Simulation summary

(100)-oriented monoclinic ordered Mg$_{0.8}$Zn$_{0.2}$S surface [C2/m], 21.2 Å slab; HSE06@PBE; electron affinity: 3.40 eV
ferroelectric LiTaO3 [R3c], (11-20) surface, 10.4 Å film; DFT-PBE; ionization energy: 6.65 eV
(11$\bar{2}$0)-oriented hexagonal HfMoN$_{2}$ surface [P$\bar{6}$m2], 7.4 Å slab; DFT-PBE (remark: doubtful: it includes the strain energy of another functional's geometry); surface energy: 1.43 J/m²
CeAl3, (111) film, about 10 Å thick, with Mg for the outermost Ce; DFT (LDA); work function: 4.17 eV
trigonal ordered HfSSe$_{0.5}$Te$_{0.5}$ [P3m1], scandium-on-hafnium substitution ($\mathrm{Sc_{Hf}}$) (3-fold site), Sc doping level: 12.5%; rVV10 (remark: doubtful: the average over energy may be far from the value at the Fermi level itself, and can even change the other way); density of states within about 0.4 eV of the Fermi level: 0.144 states/eV per atom
orthorhombic NiGe [Pnma]; DFT-PBEsol; volume: 13.1 Å³ per atom; vs experimental value: volume 13.40 Å³/atom (diffraction)
monoclinic potassium metaniobate [Pm], rhenium-on-niobium substitution ($\mathrm{Re_{Nb}}$), +2.25% biaxial strain in the (001) plane, 1/6 doping; AM05; computed widest gap near the Fermi level: 1.186 eV; computed gap between filled and empty levels: 0.000 eV
(11$\bar{2}$0)-oriented trigonal InGaAlN$_{3}$ surface [P3m1], 6.5 Å slab; HSE06@PBE; ionization energy: 6.25 eV
trigonal YGe$_{2}$InTe$_{5}$ [P3m1], neutral vacant tellurium site ($\mathrm{Va_{Te}}$) (next to 3 Ge and 3 Y), 36-atom supercell, referenced to the pure elements; DFT-r2SCAN (remark: doubtful: it includes the strain energy of another functional's geometry); formation energy: 2.66 eV
hexagonal boron nitride [P$\bar{6}$m2]; rev-vdW-DF2; computed band gap: 4.33 eV; vs experimental value: optical gap 6.04 eV (deep-UV cryogenic micro-photoluminescence of the exciton)
smithsonite (zinc(II) carbonate); PBEsol+D3(BJ); volume: 9.2 Å³ per atom; vs experimental value: volume 9.39 Å³/atom (diffraction)
Hf2Ni8As3P [Amm2]; PET-OMat-S (machine-learned potential); shear modulus (Hill average): 65.77 GPa; Young's modulus (Hill average): 175.6 GPa; highest zone-centre vibration of the computed cell: 379.2 cm⁻¹; energy of mixing from HfNi4As2 and HfNi4P2 in the P42/mnm structure: 3.495 meV/atom; Poisson's ratio (Hill average): 0.335; longitudinal speed of sound in a polycrystal: 5.179 km/s